Simulation summary

Formula & Space group & Case & Theory & Remark & Result & expt. \\
\hline
Fe3GeTe2 & P63/mmc & - & r2SCAN & the magnetic order is undecided & net magnetization 1.18 Bohr magnetons per atom & saturation moment per atom 0.7391 μB (2 K, vibrating-sample magnetometry) \\
CuZn2InSe4 & I-42m & temperature: 300 & Boltzmann equation in PBEsol & - & isotropic average of κ$_{ph}$ at T = 300 K from the Peierls-Boltzmann equation at the PBEsol level 9.26 W/(m K); phonon thermal conductivity κ$_{ph}$ in the direction where it is lowest, from the Boltzmann equation with the PBEsol functional at 300 K 9.17 W/(m K); PBEsol-BTE phonon thermal conductivity anisotropy factor (maximum/minimum) at T = 300 K 1.02; mean relative phonon linewidth at 300 K (BTE, PBEsol) 1.96 %; relative contribution of phonon coherences to the lattice thermal conductivity at 300 K (BTE, PBEsol) 1.65 % & - \\
Ba$_{6}$Bi$_{3}$O$_{2}$ & #139 & - & r2SCAN+rVV10 & - & formation enthalpy -1.77 eV atom⁻¹ & - \\
Sr$_{2}$MgOsO$_{6}$ & #87 & - & r2SCAN, for the best-conducting or the mean polarisation & - & ħω_p of the lowest plasmon (most conductive polarisation or polarisation average) 0.96 eV & - \\
ZrSnO4 & P2/c & - & r2SCAN & without LO-TO splitting & highest phonon wavenumber at q = 0 (without LO–TO splitting) 750 cm^-1 & - \\
Ag$_{3}$In$_{2}$ & #164 & - & G₀W₀@r2SCAN & - & hot-electron lifetime at 2 eV (G0W0) 13.7 fs; G₀W₀ IMFP for 2 eV electrons 14.7 nm; G₀W₀ IMFP for 5 eV electrons 4.0 nm; hot-hole lifetime at 2 eV (G0W0) 13.8 fs; hot-hole inelastic mean free path λ$_{h}$ at 2 eV from one-shot GW 14.0 nm & - \\
Hg$_{3}$ZnSe$_{4}$ & #215 & - & HSEsol & - & formation enthalpy -0.45 eV atom⁻¹ & - \\
antiperovskite Mn$_{3}$InN(110) & - & - & r2SCAN & - & surface energy per unit area 1.26 J/m^2 & - \\